First-principles data

Crystal & Space group & Case & Theory & Calculated band gap Eg [eV] & lab value \\
\hline
Mg₂CdZnO₄ & P3m1, no. 156 & -1% isotropic strain within the (11-20) plane & WC & 0.87 & - \\
cubic perovskite potassium zinc trifluoride & - & - & r2SCAN & 4.58 & - \\
In₃GaSe₄ & Cm, no. 8 & uniaxially strained by +2.4% along [010] & PBE+D3(BJ) & 0.15 & - \\
TlLaTa₂O₇ & P4/mmm, no. 123 & - & HSE06@PBE & 3.81 & - \\
cesium strontium chloride & P1, no. 1 & - & PBE & 5.00 & - \\
NaAg₃I₄ & P-43m, no. 215 & - & PBE & 1.81 & - \\
PtNiGeSi & Pm, no. 6 & +3% isotropic strain within the (001) plane & PBEsol & 0.00 & - \\
Hf3ZrO8 & I-42m & +2.4% biaxial strain in the (100) plane, other dimensions held & PBE & 4.29 & - \\
WMoS₂Se₂ & Cm, no. 8 & [010]–[001] shear strain: +3.6% & PBE0@PBE & 1.85 & WMoS2Se2 (alloy, P63/mmc): optical gap = 1.74 eV (nanostructure, UV-Vis absorbance) \\
RuFeCTe & - & two-dimensional structure & PBEsol & 0.00 & - \\
Sn₄SSe₅Te₂ & P3m1, no. 156 & - & PBE+D3(BJ) & 0.00 & - \\
Pb₂MgSe₂Te & P-3m1, no. 164 & uniaxially strained by +1.6% along [0001] & LDA & 0.25 & - \\
ScCuS₂ & P3m1, no. 156 & 3 GPa & LDA & 0.76 & ScCuS2 (P3m1) at ambient pressure: band gap = 2.05 eV (powder, diffuse reflection spectroscopy) \\
CsTe₂O₆ & R-3m, no. 166 & - & LDA & 0.35 & band gap = 1.36 eV (powder, diffuse reflectance) \\
rutile tin(IV) oxide & - & - & PBE & 1.01 & band gap = 3.5 eV (rutile) \\
Cd5S3Se2 & R3m & - & PBEsol & 0.62 & - \\
KCaCO₃F & P-6m2, no. 187 & +2% equibiaxial strain in (0001), other strain components zero & HSE06@PBE & 6.08 & - \\
PbWO₅ & I4mm, no. 107 & - & HSE06@PBE & 2.27 & - \\
PbSiGe₂ & Pmm2, no. 25 & +4.5% strain along [100], no Poisson relaxation & rev-vdW-DF2 & 0.00 & - \\
Zn₃InGaO₆ & R3m, no. 160 & - & PBEsol & 1.00 & Zn3InGaO6 (amorphous): optical gap = 2.95 eV (298 K, nominal target composition, film Zn content differs, Tauc plot) \\
hafnium titanate & P-4m2, no. 115 & - & GW (G0W0@PBE) & 3.95 & HfTiO4 (orthorhombic, Pbcn): optical gap = 3.42 eV (film, annealed, indirect allowed transition, XPS Hf:Ti 0.38:0.62, optical absorption) \\
WMoO6 & P4mm & - & SCAN & 0.44 & - \\
Ti₄VCN₄ & R3m, no. 160 & - & optB88-vdW & 0.00 & - \\
CsPbI2Br & P4/mmm & at 1 GPa & LDA & 0.80 & - \\